Computed values

With HSE06@PBE, we obtain for a neutral missing oxygen atom (next to 1 Al, 1 As and 1 Li) in LiAlAs<sub>2</sub>O<sub>7</sub> (space group C2) (33 atoms per supercell) a calculated maximum bandgap in the neighbourhood of the Fermi energy of 4.052 eV and a calculated gap between the highest occupied and lowest unoccupied levels of 4.052 eV.
With HSE06@PBE, we obtain for NaLiS<sub>2</sub>(010) (space group C2/m) (9.2 Å thick layer) a VBM depth below vacuum of 5.59 eV.
As measured, HfSi (Pnma) has a formation enthalpy of -142 kJ/mol, or -0.737 eV/atom (298 K). With PET-OMAD-S (machine-learned potential), we obtain for hafnium monosilicide (HfSi) (space group P6<sub>3</sub>/mmc) a formation energy per atom of -0.49 eV atom⁻¹.
With LDA, we obtain for the (11-20) surface of Ca2N (space group R-3m) (5.3 Å film) an electronic DOS in a window of about ±0.2 eV centered on the Fermi energy of 0.642 states/eV per atom.
With SevenNet-l3i5 (machine-learned potential), we obtain for a sheet of Sn4S4Te3Se (remark: doubtful: the cell and its end members may not have kept one structure) an alloy formation energy referenced to the corresponding SnSSe and SnSTe sheets of 1.064 meV per atom.
Calculations on InScAl<sub>2</sub>O<sub>6</sub>(010) (space group P2<sub>1</sub>/c) (10.3 Å thick layer) with PBE yield a calculated direct band gap of 1.732 eV.
With PBE, we obtain for the (11-20) surface of Pb3Sn2S4Se (space group R3m) (4.2 Å film) a calculated band-gap energy of 1.45 eV.
Calculations on ZrPtSi (space group F-43m) with HSE06@PBE yield a calculated direct band gap of 2.421 eV.
Calculations on TaWMo2 (space group Cmm2) with r2SCAN yield a formation energy per atom of -0.07 eV atom⁻¹.
With PBEsol, we obtain for AlBNP (space group P3m1) (remark: doubtful: it includes the strain energy of another functional's geometry) a formation energy per atom of -0.82 eV atom⁻¹.
With PBE+D3(BJ), we obtain for a free-standing 2D crystal of SrZrTe<sub>6</sub> (space group Amm2) (number of layers: 1) (remark: doubtful) a work function φ of 4.30 eV.
Experiment gives CdSe (P63mc) a longitudinal speed of sound of 3.86 km/s (300 K), a transverse speed of sound of 1.622 km/s (polycrystal, 295 K, ultrasonic pulse-echo) and a Debye temperature of 180 K. With r2SCAN, we obtain for cubic cadmium selenide (space group F-43m) a longitudinal wave speed c<sub>L</sub> in a polycrystal of 3.614 km/s, a polycrystalline transverse sound velocity of 1.661 km/s and a Debye temperature from elastic wave velocities of 181.4 K.
With PBEsol, we obtain for Sb substituting for Sn in SnGe4Si (space group P3m1) (1 in 4) a cell parameter a of 4.099 angstrom, a unit cell dimension c of 10.07 angstrom, a ⟨d⟩ from the doped site to its 4 NNs of 2.642 angstrom and a ΔV<sub>atom</sub>/V<sub>atom</sub> of 0.709 %.
With PBE, we obtain for indium at the tin position in TiSnO<sub>4</sub> (space group I-4m2) (1 out of 5) a cell parameter a of 3.897 angstrom, a unit cell dimension c of 10.44 angstrom, a ⟨d⟩ from the doped site to its 6 NNs of 2.173 angstrom and a ΔV<sub>atom</sub>/V<sub>atom</sub> of 1.077 %.
Calculations on a free-standing 2D crystal of Ga<sub>2</sub>TeSe (space group R3m) (2-layer) with revPBE+D3(BJ) yield a hole conductivity effective mass (directional harmonic mean) of 0.210 m_0.
With r2SCAN, we obtain for ZrTiSi<sub>4</sub>(010) (space group Amm2) (7.2 Å thick layer) a work function φ of 4.42 eV.
Calculations on the (100) facet of scandium aluminate (ScAlO<sub>3</sub>) (space group C2/m) (18.5 Å thick layer) with PBEsol yield an EA of 2.27 eV.
With PBEsol, we obtain for the (100) surface of Al5P3As2 (space group Imm2) (7.9 Å film) a calculated direct band gap of 1.266 eV.
With HSE06@PBE, we obtain for a sheet of InGaSe2 (space group Pm) (2 layers) a calculated direct band gap of 1.880 eV.
Calculations on a neutral missing molybdenum atom (site 4 of 4) in Mo<sub>4</sub>SSe<sub>7</sub> (space group P3m1) (36 atoms per supercell) with rev-vdW-DF2 (remark: doubtful: the moment doesn't fit the electron count, so bands are partly filled on this k-mesh) yield a net μ<sub>spin</sub> per cell of 0.809 μB and a maximum spin magnetic moment on a single atom of 0.085 μB.
Calculations on Mg<sub>2</sub>TiGeO<sub>6</sub> (space group R3) with PBE yield a hole conductivity effective mass (directional harmonic mean) of 1.647 m_0, a Hill shear modulus of 83.66 GPa, a Hill-averaged Young's modulus of 214.2 GPa, a highest Γ-point phonon frequency of the simulation cell of 677.9 cm^-1, an E<sub>mix</sub> (ref. MgTiO<sub>3</sub> and MgGeO<sub>3</sub>, both R-3) of 24.61 meV per atom and an isotropic Poisson ratio (VRH) of 0.280.
Calculations on Sr<sub>2</sub>FeCoO<sub>6</sub> (space group Fm-3m) with LDA yield an electronic DOS in a window of about ±0.4 eV centered on the Fermi energy of 0.385 states/eV per atom, a degree of spin polarisation around E<sub>F</sub> of -52.77 % and a maximum spin magnetic moment on a single atom of 2.440 μB.
As measured, undoped LiGaS2 (Pna21) has a band gap of 4.15 eV. Calculations on a neutral missing sulfur atom (next to 1 Ga and 3 Li) in lithium thiogallate (LiGaS<sub>2</sub>) (space group P3m1) (36 atoms per supercell) with PBEsol yield a calculated maximum bandgap in the neighbourhood of the Fermi energy of 0.965 eV and a calculated gap between the highest occupied and lowest unoccupied levels of 0.965 eV.
Calculations on chlorine at the selenium position in PdTeSe (space group P3m1) (1 out of 9) with LDA yield an electronic DOS in a window of about ±0.4 eV centered on the Fermi energy of 0.426 states/eV per atom.
With PBEsol, we obtain for yttrium at the strontium position in Sr<sub>2</sub>ZnN<sub>2</sub> (space group I4/mmm) (1 out of 10) (remark: doubtful) a net μ<sub>spin</sub> per cell of 0.333 μB and a maximum spin magnetic moment on a single atom of 0.027 μB.
With r2SCAN, we obtain for RuAl<sub>2</sub>(110) (space group I4/mmm) (4.5 Å thick layer) a γ<sub>surf</sub> of 1.96 J m⁻².
With RPBE, we obtain for CrB-type calcium monosilicide(001) (7.7 Å thick layer) (remark: doubtful: it includes the strain energy of another functional's geometry) a γ<sub>surf</sub> of 0.66 J m⁻².
With PET-OMat-S (machine-learned potential), we obtain for In4Ga2P3As3 (space group Cm) a formation energy per atom of -0.25 eV atom⁻¹.
Calculations on the (11-20) facet of dinickel germanide (Ni<sub>2</sub>Ge) (space group P6<sub>3</sub>/mmc) (4.0 Å thick layer) with PET-OMAD-S (machine-learned potential) yield a γ<sub>surf</sub> of 1.47 J m⁻².
With MACE-MPA-0 (machine-learned potential), we obtain for NiHg<sub>2</sub>CdPb<sub>2</sub> (space group R-3m) a bulk modulus K of 44 GPa.
With PBE, we obtain for sulfur at the nitrogen position (site 5 of 8) in GeSi<sub>2</sub>N<sub>4</sub> (space group Pm) (1 out of 16) a cell parameter a of 7.711 angstrom, a b lattice parameter of 2.982 angstrom, a unit cell dimension c of 7.903 angstrom, a ⟨d⟩ from the doped site to its 3 NNs of 2.297 angstrom and a ΔV<sub>atom</sub>/V<sub>atom</sub> of 1.491 %.
Calculations on a free-standing 2D crystal of HfZrS<sub>3</sub>Te (space group Cm) (2-layer) with r2SCAN+D3(BJ) (remark: doubtful) yield an EA of 5.09 eV.